DFT results

Ba8Bi8Ca7La8O48Sn (C2/m); r²SCANh; formation enthalpy: -2.55 eV atom⁻¹
AsO2 (Pnma); r²SCAN+rVV10; formation enthalpy: -1.24 eV atom⁻¹ [experimental value: As2O4 (phase not stated): formation enthalpy = -734.3 kJ/mol (298 K)]
Mn3Pd7 (Cmmm); r2SCAN; formation enthalpy: -0.41 eV atom⁻¹
Ag8Ge4Hg3RuS8Te8 (C2); r²SCAN+rVV10; formation enthalpy: -0.13 eV atom⁻¹
Tl24SrHg7Br40 (I-4m2); HSEsol; formation enthalpy: -0.83 eV atom⁻¹
Sc2Co (I4/mcm); r2SCAN; formation enthalpy: -0.13 eV atom⁻¹ [experimental value: formation enthalpy = -80.2 kJ/mol (give or take 0.02, by direct synthesis calorimetry)]
Cd11Hg3 (Immm); r2SCAN; formation enthalpy: 0.03 eV atom⁻¹
hexagonal zirconium monophosphide (P6_3/mmc); r2SCAN; formation enthalpy: -1.56 eV atom⁻¹
GdNiSi2 (Cmcm); r2SCAN; formation enthalpy: -0.85 eV atom⁻¹
B20 iron monosilicide; r2SCAN; formation enthalpy: -0.27 eV atom⁻¹ [experimental value: formation enthalpy = -19 kcal/mol (298 K)]
CuZn16Sn15Sb16As16 (P1); r²SCAN+rVV10; formation enthalpy: -0.13 eV atom⁻¹
O4S3Y4 (Amm2); r2SCAN; formation enthalpy: -3.17 eV atom⁻¹
Cu2Se3SnTeZn (Cm); r2SCAN; formation enthalpy: -0.41 eV atom⁻¹
LaPd4Y (F-43m); r2SCAN; formation enthalpy: -0.80 eV atom⁻¹
P2-sodium cobalt oxide (P6_3/mmc); r2SCAN; formation enthalpy: -1.57 eV atom⁻¹
HgK2Se4Sn (I-42m); r²SCAN+rVV10; formation enthalpy: -0.88 eV atom⁻¹
bismuth tellurochloride (P6_3mc); HSE06+D3; formation enthalpy: -0.64 eV atom⁻¹ [experimental value: formation enthalpy = -165.2 kJ/mol, or -0.5709 eV/atom (298 K, from decomposition vapour pressure data)]
AsGe38I8Sb7 (R3); HSEsol; formation enthalpy: -0.10 eV atom⁻¹
HfRh2Zr (Fm-3m); r2SCAN; formation enthalpy: -0.83 eV atom⁻¹
Al15C8S8Sb (C2); r²SCANh; formation enthalpy: -0.59 eV atom⁻¹
Ge3Na2Zn (Cm); r²SCAN+rVV10; formation enthalpy: -0.13 eV atom⁻¹
Au4CdGe2S7 (Cc); r2SCAN; formation enthalpy: -0.24 eV atom⁻¹
Pd2ThY (Amm2); r2SCAN; formation enthalpy: -0.86 eV atom⁻¹
C2CrTi (P6_3/mmc); PBEsol; formation enthalpy: -0.51 eV atom⁻¹